Calculated properties

Mo$_3$WS$_4$Se$_4$ (space group P3m1), neutral selenium vacancy (VSe) (site 1 of 4), 36-atom simulation cell by HSE06@PBE → calculated largest eigenvalue gap in the neighborhood of the Fermi level 0.799 eV, calculated energy separation between the highest filled and lowest empty states 0.799 eV
BiNb$_2$TaO$_{10}$ (space group Amm2), neutral oxygen vacancy (VO) (site 3 of 6), 28-atom simulation cell by PBE0@PBE → calculated largest eigenvalue gap in the neighborhood of the Fermi level 3.619 eV, calculated energy separation between the highest filled and lowest empty states 3.619 eV
Ga2AlN3 (space group P63mc), Hg substituting for Ga (site 1 of 2), 1 in 12 by DFT-r2SCAN → calculated largest eigenvalue gap in the neighborhood of the Fermi level 2.189 eV, calculated energy separation between the highest filled and lowest empty states 0.000 eV; vs expt.: Ga2AlN3 (alloy, P63mc): band gap = 4.09 eV (film, photoluminescence peak)
SnZrBa$_2$O$_6$ (space group I4/m) by RPBE → calculated largest eigenvalue gap in the neighborhood of the Fermi level 3.821 eV, calculated energy separation between the highest filled and lowest empty states 3.821 eV; vs expt.: BaZr0.5Sn0.5O3 (alloy, Pm-3m): band gap = 4.2 eV (UV-vis diffuse reflectance at room temperature)
GeSi$_3$ (space group P2/m) by DFT (LDA) → calculated largest eigenvalue gap in the neighborhood of the Fermi level 0.210 eV, calculated energy separation between the highest filled and lowest empty states 0.210 eV
antifluorite Li2Se (space group Fm-3m) by PW91 → calculated largest eigenvalue gap in the neighborhood of the Fermi level 2.970 eV, calculated energy separation between the highest filled and lowest empty states 2.970 eV
SnHfS$_4$ (space group P3m1) by r2SCAN+D3(BJ) → calculated largest eigenvalue gap in the neighborhood of the Fermi level 1.504 eV, calculated energy separation between the highest filled and lowest empty states 1.504 eV
GeSi2N4 (space group I-42d) by HSE06@PBE → calculated largest eigenvalue gap in the neighborhood of the Fermi level 4.829 eV, calculated energy separation between the highest filled and lowest empty states 4.829 eV
MgCd2S3 (space group I-4m2) by PBEsol0 → calculated largest eigenvalue gap in the neighborhood of the Fermi level 3.399 eV, calculated energy separation between the highest filled and lowest empty states 3.399 eV
K2PdCl4 (space group P4/mmm), neutral Cl vacancy, under +0.75% of biaxial strain in the (001) plane, 28-atom cell by HSEsol (remark: doubtful) → calculated largest eigenvalue gap in the neighborhood of the Fermi level 1.845 eV; vs expt.: undoped K2PdCl4 (P4/mmm): optical gap = 1.83 eV (single crystal, 8 K, optical absorption)
Ga4NP3 (space group P-4m2), neutral P-on-N antisite, 32-atom cell by DFT-HSE06 → calculated largest eigenvalue gap in the neighborhood of the Fermi level 1.432 eV, calculated energy separation between the highest filled and lowest empty states 1.432 eV
SnSiO$_4$ (space group Cmmm), neutral silicon-on-tin antisite (SiSn), 24-atom simulation cell by DFT-PBEsol → calculated largest eigenvalue gap in the neighborhood of the Fermi level 1.981 eV, calculated energy separation between the highest filled and lowest empty states 1.981 eV